{"compound": "selenospinel CuRh₂Se₄", "system": "under biaxial strain of +1% in the (110) plane", "method": "DFT-PBEsol", "density [g/cm³]": 7.225, "mean distance to the nearest neighbour [Å]": 2.409, "shortest distance from Rh to its first shell of neighbours [Å]": 2.468, "longest distance from Rh to its first shell of neighbours [Å]": 2.474, "strain normal to the (110) plane [%]": -1.366}
{"compound": "monoclinic CuGaSeTe", "space_group": "#9", "method": "DFT-PBE", "lattice constant a [Å]": 8.329, "lattice constant b [Å]": 8.330, "lattice constant c [Å]": 7.157, "density [g/cm³]": 5.551, "mean distance to the nearest neighbour [Å]": 2.493, "β of the conventional cell [°]": 125.0}
{"compound": "hexagonal Ti₆GaSb", "space_group": "#187", "system": "at 7.5 gigapascals", "method": "DFT-PBE", "volume [Å³/atom]": 16.2}
{"compound": "tetragonal Cd₅S₂Se₂Te", "space_group": "#119", "system": "uniaxial [001] strain of -4.5%", "method": "Stillinger-Weber (force field)", "energy relative to the unstrained cell [meV/atom]": 11.51, "uniaxial stress, positive in tension [GPa]": -2.893}
{"compound": "orthorhombic RuPdGe₂", "space_group": "#31", "method": "DFT-r2SCAN", "longest distance from Pd to its first shell of neighbours [Å]": 2.594}
{"compound": "GeBiSbTe₄", "system": "2D sheet", "method": "DFT-PBE", "energy of formation [eV/atom]": -0.15}
{"compound": "monoclinic Ir₂Ni₆GeSi₃", "space_group": "#6", "method": "vdW-DF-C09", "remark": "doubtful: it includes the strain energy of another functional's geometry", "energy of formation [eV/atom]": -0.50}
{"compound": "monoclinic Na₃LiNb₄O₁₂", "space_group": "#5", "system": "under biaxial strain of -1.5% in the (001) plane", "method": "DFT-r2SCAN", "remark": "doubtful", "mean electron mass [m_e]": 2.93}
{"compound": "trigonal AlTiO₃", "space_group": "#156", "method": "MS2", "remark": "doubtful", "density of states within about 0.2 eV of the Fermi level [states/eV per atom]": 0.221, "spin polarisation near the Fermi level [%]": 96.78}
{"compound": "trigonal SnMo₃SeTe₇", "space_group": "#156", "method": "DFT (LDA)", "density of states within about 0.4 eV of the Fermi level [states/eV per atom]": 0.270}
{"compound": "rock-salt NaF", "space_group": "Fm-3m", "system": "-2% biaxial strain in the (001) plane", "method": "DFT-r2SCAN", "mean in-plane stress, positive in tension [GPa]": -3.435}
{"compound": "rhombohedral magnesium silicon phosphide", "space_group": "#166", "method": "DFT-PBE", "volume [Å³/atom]": 17.0, "measured": "MgSiP2 (I-42d): volume = 20.65 Å³/atom (diffraction)"}
{"compound": "Ga2TeSe", "space_group": "R3m", "method": "r²SCAN+D3(BJ)", "energy of formation [eV/atom]": -0.53}
{"compound": "Ta2O5", "space_group": "Cmmm", "system": "+1% biaxial strain in the (100) plane", "method": "DFT-PBE", "volume [Å³/atom]": 14.3, "measured": "unstrained Ta2O5 (Pmmm): volume = 12.73 Å³/atom (diffraction)"}
{"compound": "tetragonal Ga₃P₂As", "space_group": "#115", "system": "+2.25% [100] uniaxial strain, lateral dimensions fixed", "method": "PBE0@PBE", "theoretical band gap [eV]": 2.54}
{"compound": "SrAlGe", "space_group": "P-6m2", "system": "on the lattice of BaAlGe", "method": "DFT-r2SCAN", "remark": "doubtful: the smearing may have much effect on the result", "lowest optical phonon at the zone centre (negative if imaginary) [cm⁻¹]": -41.74}
{"compound": "rhombohedral perovskite lanthanum chromite", "system": "uniaxial [0001] strain of +0.75%", "method": "DFT-PBEsol", "lattice constant a [Å]": 5.466, "lattice constant c [Å]": 13.22, "density [g/cm³]": 6.959, "mean distance to the nearest neighbour [Å]": 2.043, "shortest distance from La to its first shell of neighbours [Å]": 2.415, "longest distance from La to its first shell of neighbours [Å]": 2.728, "measured": "unstrained LaCrO3 (R-3c): a = 5.53, c = 13.354 Å (diffraction); unstrained LaCrO3 (perovskite, Pnma): density = 6.74 g/cm³"}
{"compound": "Cs3Tl2Cl5", "space_group": "P4/mmm", "method": "DFT-PBEsol", "theoretical band gap [eV]": 3.43}
{"compound": "monoclinic ZnSiS₃", "space_group": "#9", "method": "DFT-r2SCAN", "theoretical band gap [eV]": 2.93}
{"compound": "monoclinic Pb₄S₃Te", "space_group": "#8", "system": "P1 ordering, 46% unlike pairs", "method": "PET-OMAD-S (machine-learned potential)", "energy relative to the C2/m order [meV/atom]": 14.43}
{"compound": "tetragonal MnPt₅Ni₆", "space_group": "#123", "system": "under biaxial strain of +2% in the (001) plane", "method": "DFT-r2SCAN", "net moment [μB/atom]": 0.92}
{"compound": "hexagonal Ir₅B₄", "space_group": "#194", "method": "DFT-PBEsol", "density of states within about 0.4 eV of the Fermi level [states/eV per atom]": 0.396}
{"compound": "InGa3B4O12", "space_group": "R32", "method": "DFT-PBEsol", "energy of formation [eV/atom]": -2.15}
{"compound": "orthorhombic lutetium chromite", "space_group": "#62", "system": "under biaxial strain of +2% in the (001) plane", "method": "PET-OMat-S (machine-learned potential)", "remark": "not the ground state", "energy relative to the unstrained cell [meV/atom]": 8.848, "mean in-plane stress, positive in tension [GPa]": 6.262}
{"compound": "monoclinic In₄AlP₅", "space_group": "#8", "method": "PET-OMAD-S (machine-learned potential)", "bulk modulus [GPa]": 68}
{"compound": "β-silicon nitride", "space_group": "#176", "method": "WC", "mean electron mass [m_e]": 0.50, "measured": "Si3N4 (amorphous): electron mass = 0.5 m_e (film, approximate value)"}
{"compound": "tetragonal Zn₂Cd₃Sn₃O₈", "space_group": "#99", "system": "at 2 gigapascals", "method": "vdW-DF-cx", "density of states within about 0.4 eV of the Fermi level [states/eV per atom]": 0.221}
{"compound": "NaTiV2O6", "space_group": "Cm", "method": "DFT-PBEsol", "net moment [μB/atom]": 0.30}
{"compound": "AlB2-type hafnium diboride", "space_group": "#191", "system": "at 16 gigapascals", "method": "AM05", "resistivity times mean free path, ρλ (along c) [10⁻¹⁶ Ω m²]": 22.75}
{"compound": "zinc-blende ZnS", "space_group": "F-43m", "method": "Stillinger-Weber (force field)", "volume [Å³/atom]": 19.7, "measured": "volume = 19.84 Å³/atom (diffraction)"}
{"compound": "wurtzite CdSe", "space_group": "P63mc", "method": "PET-OMat-S (machine-learned potential)", "shear modulus (Hill average) [GPa]": 15.83, "Young's modulus (Hill average) [GPa]": 42.53, "energy relative to the zinc blende structure [meV/atom]": 0.14, "measured": "shear modulus = 15.3 GPa, Young's modulus = 42.17 GPa (polycrystal, 295 K, from pulse-echo speeds of sound)"}
{"compound": "AgIn3As2Se2", "space_group": "P-4m2", "method": "PET-OMAD-S (machine-learned potential)", "lowest optical phonon at the zone centre (negative if imaginary) [cm⁻¹]": 37.41}